{"formula": "Fe₃Si", "sg": "No. 225", "case": "P = 20 GPa", "experiment": "Fe3Si (DO3, Fm-3m) at ambient pressure: ordered moment = 2.2 μB (for Fe, Fe [B] site, 8 Fe neighbours)", "xc": "WC", "mean density of states in a window of roughly ±0.2 eV centred on E_F [states/eV per atom]": 0.910, "average Fermi velocity [10⁵ m/s]": 1.701, "DOS spin polarization near E_F [%]": 43.21, "max. atomic spin moment m_s [μB]": 2.377}
{"formula": "4H-SnS₂", "xc": "DFT-PBE", "m_e* [mₑ]": 0.39}
{"formula": "WSSe", "sg": "Cm", "case": "+3% uniaxial strain along [010], other dimensions held", "experiment": "WSSe (P3m1): optical gap = 1.9 eV (film, 1 layer, 0 K, photoluminescence)", "xc": "vdW-DF-cx", "calculated E_gap [eV]": 0.83}
{"formula": "MnPtSb", "sg": "No. 131", "xc": "PET-OMat-S (machine-learned potential)", "ΔE relative to the F4̄3m configuration [meV per atom]": 138.1}